At the DFT-LDA level, Zn substituting for Al in wurtzite AlAs (P63mc) (12.5% Zn) shows a lattice constant a of 3.973 Å, a lattice constant c of 6.556 Å, a mean distance from the doped site to its 4 nearest neighbours of 2.413 Å and a change in volume per atom of -0.652 %.
At the DFT (PBEsol) level, I substituting for Se (site 2 of 2) in Cd3S2Se (P3m1) (1 in 6) shows a lattice constant a of 4.216 Å, a lattice constant c of 20.70 Å, a mean distance from the doped site to its 4 nearest neighbours of 2.987 Å and a change in volume per atom of 2.430 %.
According to DFT (PBEsol), InScAl2O6 (Cm) has a lattice constant a of 12.72 Å, a lattice constant b of 3.140 Å, a lattice constant c of 5.877 Å, a density of 4.474 g/cm³, a mean distance to the nearest neighbour of 1.836 Å and a mean distance from Sc to its 6 nearest neighbours of 2.119 Å.
At the DFT (PBEsol) level, a Zn_In center (next to 3 As and 1 Sb) in ordered InAs0.5Sb0.5 (P3m1) (x_Zn = 12.5%) shows a lattice constant a of 4.355 Å, a lattice constant c of 7.361 Å, a mean distance from the doped site to its 4 nearest neighbours of 2.543 Å and a change in volume per atom of -3.747 %.
At the DFT (PBEsol) level, a Ni_Co center in RhCo (R-3m) (sublattice concentration 1/16) shows a lattice constant a of 2.603 Å, a lattice constant c of 12.49 Å, a mean distance from the doped site to its 12 nearest neighbours of 2.589 Å and a change in volume per atom of -0.008 %.
At the DFT (PBEsol) level, TiPtCuAl3 (Amm2) shows a lattice constant a of 3.896 Å, a lattice constant b of 3.687 Å and a lattice constant c of 11.99 Å.
At the DFT (PBE) level, Cd substituting for Li in ferroelectric LiNbO3 (R3c) (25% Cd) shows a lattice constant a of 5.317 Å, a lattice constant c of 13.98 Å, a mean distance from the doped site to its 6 nearest neighbours of 2.397 Å and a change in volume per atom of 4.954 %.
According to DFT (PBEsol), GaN (I-4m2) (at a (001) biaxial strain of -2.4%) has a lattice constant a of 3.103 Å and a lattice constant c of 4.613 Å.
According to DFT (PBE), tetragonal CaTiO3 (I4/mcm) has a lattice constant a of 5.415 Å, a lattice constant c of 7.839 Å, a density of 3.929 g/cm³, a mean distance to the nearest neighbour of 2.060 Å and a mean distance from Ti to its 6 nearest neighbours of 1.964 Å. As measured, it has a = 5.498, c = 7.783 Å (298 K, diffraction). As measured, CaTiO3 (orthorhombic perovskite, Pnma) has a density of 4.03 g/cm³.
According to PBE+D3(BJ), a Nb_Zr center in ZrSnS4 (P-3m1) (x_Nb = 16.7%) has a lattice constant a of 3.622 Å, a lattice constant c of 23.02 Å, a mean distance from the doped site to its 6 nearest neighbours of 2.496 Å and a change in volume per atom of -1.531 %.
At the PBE+D3(BJ) level, a Sb_Se center (site 2 of 3) in ordered GaSe0.75S0.25 (P3m1) (sublattice concentration 1/12) shows a lattice constant a of 3.749 Å, a lattice constant c of 15.76 Å, a mean distance from the doped site to its 3 nearest neighbours of 2.612 Å and a change in volume per atom of 0.978 %.
According to DFT-LDA, a Cd_Li center in Li6CaCl8 (Fm-3m) (sublattice concentration 1/12) has a lattice constant a of 10.29 Å, a mean distance from the doped site to its 6 nearest neighbours of 2.771 Å and a change in volume per atom of 4.987 %.